First-principles data

## ordered W$_{0.25}$Mo$_{0.75}$Se$_{2}$ (Pmm2), applied [100]–[010] shear of +2.4%
PBEsol0 results
computed minimum direct energy gap: 2.213 eV

## wurtzite ZnTe (P6$_{3}$mc)
DFT (PBEsol) results
remark: doubtful
ε(0): 11.0
measured: ZnTe (F-43m): static permittivity = 9.7

## Mg$_{3}$Y$_{2}$As$_{4}$ (magnesium yttrium arsenide) (P$\bar{4}$3m), (001) plane strained biaxially by +1.5%
mBJ results
average electron effective mass: 0.50 m0

## Ce2AsN2 (I4/mmm), at 2 GPa
DFT (PBEsol) results
remark: doubtful
density of states within about 0.2 eV of the Fermi energy: 0.654 states/eV per atom

## Sn3GeO4 (C2/m), at 1.5 GPa
rev-vdW-DF2 results
hole conductivity effective mass (directional harmonic mean): 1.443 m0

## RbTlO (rubidium thallium oxide) (P4/nmm)
SevenNet-l3i5+D3(BJ) (machine-learned potential) results
elastic modulus C$_{11}$: 15.97 GPa
elastic modulus C$_{12}$: 18.21 GPa
elastic modulus C$_{13}$: 9.43 GPa
elastic modulus C$_{33}$: 33.09 GPa
elastic modulus C$_{44}$: 4.25 GPa

## Mo-Rh-Pt compound Mo$_{2}$RhPt (Pmm2), +1.6% (100) biaxial strain, out-of-plane dimension fixed
DFT (r2SCAN) results
remark: doubtful
mean magnitude of the group velocity on the Fermi surface: 4.163 10⁵ m/s

## MgCdZnO$_{3}$ (magnesium cadmium zinc oxide) (P3m1), (11$\bar{2}$0) plane strained biaxially by +1%
PBE+D3(BJ) results
average electron effective mass: 0.20 m0

## WMo (R-3m)
DFT (PBEsol) results
remark: doubtful: it includes the strain energy of another functional's geometry
total-energy difference E − E_Cmme: 400.4 meV/atom

## Ag$_{2}$PbO$_{2}$ (silver lead oxide) (C2/c), (001) plane strained biaxially by -1.5%
DFT (PBE) results
remark: doubtful
hole conductivity effective mass (directional harmonic mean): 1.028 m0

## WVSe2Te2 (P3m1)
DFT (r2SCAN) results
net magnetization: 0.16 μB/atom

## Nb$_{2}$CN (Cmmm), applied [010]–[001] shear of +1.5%
DFT (PBE) results
density of states within about 0.4 eV of the Fermi energy: 0.398 states/eV per atom

## RbC$_{8}$ (rubidium carbide) (P6/mmm), +2% [0001] uniaxial strain, lateral dimensions fixed
SevenNet-l3i5 (machine-learned potential) results
energy relative to the unstrained structure: 0.532 meV/atom
uniaxial normal stress (compression negative): 0.582 GPa

## Ba$_{2}$In$_{2}$O$_{5}$ (barium indium oxide) (Ima2), -2.25% [100] uniaxial strain, lateral dimensions fixed
DFT (PBEsol) results
energy relative to the unstrained structure: 4.516 meV/atom
uniaxial normal stress (compression negative): -3.679 GPa

## Ge$_{7}$SeTe$_{6}$ (R3)
SCAN results
remark: doubtful: it includes the strain energy of another functional's geometry
heat of formation: -0.05 eV per atom

## Cr$_{3}$NbN$_{4}$ (chromium niobium nitride) (P4/mmm)
MACE-MPA-0 (machine-learned potential) results
lowest zone-center optical phonon frequency (negative if imaginary): -108.5 cm-1

## B1 InN
vdW-DF-C09 results
average volume per atom: 12.9 A^3/atom
measured: InN (P63mc): volume = 15.39 Å³/atom (diffraction)

## LiYCo$_{6}$O$_{8}$ (lithium yttrium cobalt oxide) (R3)
PBE+U results
net magnetization: 0.00 μB/atom

## SnSSe (P3m1), +1.2% biaxial strain in the (0001) plane
DFT (r2SCAN) results
computed minimum direct energy gap: 1.145 eV

## Li$_{8}$PbO$_{6}$ (lithium lead oxide) (R$\bar{3}$), external pressure of 2.5 GPa
DFT (r2SCAN) results
average electron effective mass: 0.79 m0

## ordered Ta$_{1.5}$Nb$_{0.5}$O$_{5}$ (Pmm2), uniaxially strained by +4.5% along [001]
DFT (PBE) results
computed minimum direct energy gap: 2.578 eV

## HfZrCN (R3m), -1.2% biaxial strain in the (10-10) plane
CHGNet 0.3.0 (machine-learned potential) results
energy relative to the unstrained structure: 3.644 meV/atom
direction-averaged in-plane stress σ$_{ip}$ (positive for tension): -3.827 GPa

## Th-Au compound ThAu$_{2}$ (P6/mmm), external pressure of 1.5 GPa
DFT (PBEsol) results
lowest zone-center optical phonon frequency (negative if imaginary): 67.54 cm-1

## PbS, sheet, on the lattice of SnS
HSE06@PBE results
ionization potential (IP): 4.60 eV

## ZrTi3Si4 (Pm), +0.5% biaxial strain in the (001) plane
DFT (r2SCAN) results
density of states within about 0.2 eV of the Fermi energy: 0.280 states/eV per atom
energy relative to the unstrained structure: 0.554 meV/atom
direction-averaged in-plane stress σ$_{ip}$ (positive for tension): 1.411 GPa

## Bi3Sb (Cm), +2.25% uniaxial strain along [100], other dimensions held
DFT (PBE) results
remark: doubtful
density of states within about 0.2 eV of the Fermi energy: 0.097 states/eV per atom

## CaPbPI (Pmm2)
DFT (PBE) results
remark: without LO-TO splitting
highest phonon wavenumber at q = 0 (without LO–TO splitting): 272 cm-1

## Ni-Cu-Al compound NiCu$_{2}$Al$_{5}$ (Pmm2)
EAM (force field) results
remark: doubtful: it relaxed to a cell whose proportions differ from the given one's by over 8%
average volume per atom: 14.9 A^3/atom

## A15 Mo3Os (Pm-3n)
PBEsol+SOC results
density of states within about 0.2 eV of the Fermi energy: 1.072 states/eV per atom

## Ta-Ni-Cu-Ga compound TaNi$_{3}$Cu$_{3}$Ga (Pmmm)
DFT (PBE) results
density of states within about 0.2 eV of the Fermi energy: 0.938 states/eV per atom

## PbSnTe2 (P4/mmm)
DFT (LDA) results
remark: doubtful
elastic modulus C$_{44}$: 18.98 GPa
Poisson's ratio (Voigt–Reuss–Hill average): 0.226
isotropic aggregate V$_{P}$: 3.473 km/s
aggregate shear-wave velocity V$_{S}$: 2.067 km/s
Debye temperature derived from elastic moduli: 216.2 K
measured: Pb0.50Sn0.50Te (alloy, NaCl type, Fm-3m): Debye temperature = 181.7 K (6.8e+19 carriers per cm³, from elastic constants)

## PdPtTe$_{2}$ (palladium platinum telluride) (Pmmm), uniaxially strained by -1.5% along [001]
PET-OMat-S (machine-learned potential) results
energy relative to the unstrained structure: 1.073 meV/atom
uniaxial normal stress (compression negative): -0.829 GPa